Crystal & Symmetry & System & Method & Remark & Result & measured \\
\hline
Cs$_{3}$BiO$_{3}$ & P2$_{1}$3 & (100)-oriented surface, Cs$_{2}$O-terminated, with O beneath, from the bulk band edges & r2SCAN+rVV10 & - & ionization potential 3.57 eV & - \\
WMnIr$_{6}$ & P4/mmm & (201)-oriented surface, WMnIr$_{6}$-terminated, with WMnIr$_{6}$ beneath & r²SCAN & - & site-projected magnetic moment of the outermost Mn atoms 4.02 Bohr magnetons & - \\
Ho$_{6}$Ni$_{2}$Sn & Immm & (101)-oriented surface, terminated by half a layer of Sn, with HoNi beneath & r²SCAN & - & E$_{surf}$ 1.13 J/m2 & - \\
KFe(CO)$_{3}$(CN)$_{3}$ & R-3 & - & r2SCAN+rVV10 & - & atomic volume 17.1 Å³ per atom & volume 18.49 Å³/atom (293 K, diffraction) \\
La$_{2}$Ag$_{2}$O$_{2}$TeSe & P4mm & La vacancy, under growth conditions most conducive to the defect, on the 1a site at (0, 0, 0.36) & r2SCAN with HSE06 band edges & - & formation energy at the VBM for charge state +1 4.20 eV; formation energy at the VBM for charge state 0 3.56 eV; formation energy at the VBM for charge state -1 3.58 eV; formation energy at the VBM for charge state -2 3.68 eV; formation energy at the VBM for charge state -3 3.90 eV & - \\
wurtzite InP & P63mc & V on In's site, in the growth that favours it most & r2SCAN+rVV10 with HSE06 band edges & - & formation energy at the VBM for charge state +2 1.73 eV; formation energy at the VBM for charge state +1 1.49 eV; formation energy at the VBM for charge state 0 1.56 eV; formation energy at the VBM for charge state -1 3.05 eV; formation energy at the VBM for charge state -2 5.36 eV & - \\
Nb$_{2}$VSe$_{4}$ & C2/m & (100)-oriented surface, terminated by half a layer of V, with Se beneath & r²SCAN & - & WF 3.48 eV & - \\
β-Ga$_{2}$O$_{3}$ & C2/m & complex formed by a Ca-for-Ga substitution and a Zn-for-Ga substitution & r²SCAN & the host may rearrange around Ca_Ga–Zn_Ga(+1) & (+/0) level relative to the valence band maximum -0.06 eV & - \\